compound, space group, system, lab value, method, remark, result
scheelite ZrGeO4(001) surface, -, slab thickness = 10.5 Å, -, DFT-PBE, -, electron affinity (EA) 3.63 eV
CdInAlO4, R3m, "chlorine substitutional on oxygen (Cl_O) (site 2 of 4), doped with 25% chlorine, biaxially strained by +1.5% in the ordered crystal's own (0001) plane", -, DFT-PBEsol, -, a 3.370 Å; c-axis length 31.77 Å; mean distance between the dopant and the closest atom 2.528 Å; volume change per atom 19.26 %
In2GaAl3P6, Cm, -, -, DFT-PBE, -, mean electronic dielectric constant ε∞ 9.399; polarization-averaged long-wavelength refractive index 3.066
YSc2GaAlN5, Cm, -, -, DFT-PBE, doubtful: it includes the strain energy of another functional's geometry, formation energy referenced to the Cm phases of Y3GaAlN5 and Sc3GaAlN5 26.98 meV per atom
fct PtFe, -, -, net moment = 1.7 μB/atom, DFT (LDA), -, net magnetization 1.55 μ_B/atom
Ga2PSb, P3m1, "(11-20) surface, 4.1 Å film", -, DFT-PBE, -, electron affinity (EA) 3.77 eV
Mn2Fe3, Fmmm, "(010) surface, 7.8 Å film", -, optB88-vdW, -, net magnetization 1.81 μ_B/atom
ordered As2Se1.5S1.5, -, two-dimensional (2D) nanosheet, -, revTPSS, -, theoretical E_gap 1.81 eV
ordered Sn0.25Si0.75, P21/m, -, -, DFT-r2SCAN, -, electronic density of states near the Fermi level (within about 0.4 eV) 0.142 states/eV per atom
ordered Cd0.5Zn0.5Se(11-20) surface, P3m1, slab thickness = 8.3 Å, -, rev-vdW-DF2, doubtful: it includes the strain energy of another functional's geometry, surface energy γ 0.35 J/m²
Fe3Pt6Ni2Ag, C2/m, -, -, DFT-PBE, -, net magnetization 1.12 μ_B/atom
TiMoAlC, P-6m2, "neutral vacancy on the titanium sublattice (V_Ti), 32-atom simulation cell, with respect to the elemental phases", -, PET-OMat-S (machine-learned potential), -, defect formation enthalpy ΔHf 4.04 eV